DFT results

r2SCAN+rVV10 run on AlB2-type magnesium diboride, neutral hydrogen in an interstitial position, 24-atom cell, B-rich growth conditions (remark: doubtful: it includes the strain energy of another functional's geometry) finished: formation enthalpy = 0.76 eV
r²SCAN run on Si2CGe in Pmn21, No. 31, (100) facet, 12.4 Å thick (remark: doubtful: it includes the strain energy of another functional's geometry) finished: specific surface energy = 1.42 J m⁻²
HSE06 run on zincblende cadmium(II) oxide, (110) facet, 9.0 Å thick finished: calculated band-gap energy = 1.61 eV; vs observed: bulk CdO (rocksalt, Fm-3m): band gap = 0.84 eV (300 K, indirect)
r²SCAN run on BaPbSr2Hf4O12 in P4/mmm (remark: doubtful: the cell and its end members may not have kept one structure) finished: energy of mixing ΔE_mix (reference states: BaSrHf2O6 and PbSrHf2O6, both in space group P4/mmm) = -0.131 meV/atom
r²SCAN run on In3NP2 in P3m1, No. 156, silicon on the nitrogen site, substitution level 1/4 finished: substitution energy = 0.33 eV
PBE run on Bi2Sb2S3Te3, titanium on the antimony site (6-fold site) in a sheet, substitution level 1/4 (remark: doubtful) finished: electron affinity (EA) = 4.86 eV
PBE+D3 run on 2H-gallium(III) phosphide, neutral gallium vacancy, 36-atom supercell finished: net magnetic moment of the simulation cell (spin only) = 0.955 Bohr magnetons, largest on-site spin moment = 0.113 Bohr magnetons
HSEsol run on GeTe, (10-10) film, about 7 Å thick, with Se for the outermost Te (remark: doubtful: the step to a band edge, which was taken from another method's bands, may not hold here) finished: calculated band-gap energy = 0.00 eV
MACE-MPA-0 (machine-learned potential) run on WGeSi in Cm finished: Voigt–Reuss–Hill shear modulus = 159.6 GPa, isotropic Young's modulus in the Voigt–Reuss–Hill (VRH) scheme = 388.6 GPa, Hill-averaged Poisson ratio = 0.218, polycrystalline longitudinal elastic wave velocity vl = 6.358 km/s, polycrystalline transverse sound velocity = 3.820 km/s, ΘD (elastic) = 517.1 K
HSEsol run on α-cristobalite silicon dioxide, (001) facet, 12.4 Å thick finished: ionisation energy = 9.39 eV; vs observed: SiO2 (amorphous): ionisation energy = 9.4 eV
PBEsol run on LaY2 in P-6m2, No. 187, (11-20) facet, 3.6 Å thick finished: specific surface energy = 1.10 J m⁻²
CHGNet 0.3.0+D3(BJ) (machine-learned potential) run on MgZnO2 in Pmn21, No. 31 finished: atomic volume = 12.0 Å^3/atom
PBEsol run on La2Sb in I4/mmm, No. 139, (100) facet, 6.9 Å thick finished: work function φ = 2.85 eV
LDA run on rhombohedral molybdenum disulphide, 2D sheet, 2-layer stack (remark: doubtful) finished: ionisation energy = 5.56 eV; vs observed: MoS2 (2H monolayer, P63/mmc): ionisation energy = 6.02 eV (monolayer, UPS)
r²SCAN run on HfZrVN3 in P3m1, (11-20) surface, 9.5 Å film (remark: doubtful) finished: work function φ = 3.16 eV
vdW-DF-cx run on In2CO in R3m, No. 160, neutral carbon vacancy, pure-element reservoirs, 28-atom supercell (remark: doubtful: it includes the strain energy of another functional's geometry) finished: formation enthalpy = -1.70 eV
PBEsol run on Zr3CN in R-3, No. 148 finished: electronic density of states near the Fermi level (within about 0.2 eV) = 0.726 states/eV per atom, Voigt–Reuss–Hill shear modulus = 98.25 GPa, isotropic Young's modulus in the Voigt–Reuss–Hill (VRH) scheme = 252.8 GPa, single-crystal elastic constant C11 = 323.5 GPa, single-crystal elastic constant C12 = 150.3 GPa, single-crystal elastic constant C13 = 120.6 GPa
HSE06@PBE run on InAlO3 in R32, No. 155 finished: calculated widest gap in the density of states around EF = 4.370 eV, calculated ε(lowest unoccupied) − ε(highest occupied) = 4.370 eV
BLYP run on LuYO3 in P3m1, (11-20) surface, 7.2 Å film finished: ionisation energy = 3.99 eV
PBEsol run on CsRb6Na5O12 in Pmm2, No. 25 finished: orientationally averaged effective hole mass (harmonic average) = 3.677 m_e
LDA run on selenium in Pbam, No. 55, (110) facet, 7.2 Å thick (remark: doubtful) finished: electronic density of states near the Fermi level (within about 0.2 eV) = 0.450 states/eV per atom
PBE run on NaZnP in P4/nmm, No. 129, neutral phosphorus vacancy, 24-atom supercell (remark: doubtful) finished: net magnetic moment of the simulation cell (spin only) = 0.000 Bohr magnetons, largest on-site spin moment = 0.000 Bohr magnetons
r2SCAN+D3(BJ) run on Sn3SSe5 in Cm, No. 8, 2D sheet, 1-layer slab finished: mean nearest-neighbour distance = 2.665 angstrom, vertical distance between the top and bottom atoms = 3.201 angstrom, length of lattice vector a = 3.797 angstrom, cell length b = 19.69 angstrom
PBEsol run on Ta5VC6 in C2/m (remark: doubtful: it includes the strain energy of another functional's geometry) finished: formation energy = -0.62 eV atom⁻¹
PBEsol run on Ti3InN4 in Pm-3m, No. 221 finished: length of lattice vector a = 4.337 angstrom
PET-OMat-S (machine-learned potential) run on CoFe in R-3m, No. 166, (11-20) facet, 6.2 Å thick finished: specific surface energy = 2.45 J m⁻²
PBEsol run on InBiGaAlSb4 in I-4, No. 82, (100) facet, 15.9 Å thick finished: mean nearest-neighbour distance = 2.720 angstrom, slab thickness d between the centres of the outermost atoms = 15.60 angstrom, shortest interatomic distance d_min = 2.644 angstrom
PBEsol run on VTaC2 in R-3m, No. 166 (remark: doubtful: it includes the strain energy of another functional's geometry) finished: formation energy = -0.55 eV atom⁻¹
PBE run on ZrTaC2 in R-3m, (11-20) surface, 8.0 Å film finished: work function φ = 3.61 eV
HSE06 run on Al2NP in P3m1, No. 156, (11-20) facet, 10.5 Å thick finished: electron affinity (EA) = 3.69 eV
PBE+D3(BJ) run on Sb4S3Te3 in Cm, No. 8, 2D sheet, 2-layer stack finished: electron affinity (EA) = 4.59 eV
PBEsol+D3 run on MgZnCd2O4 in Amm2, No. 38 finished: orientationally averaged effective hole mass (harmonic average) = 0.388 m_e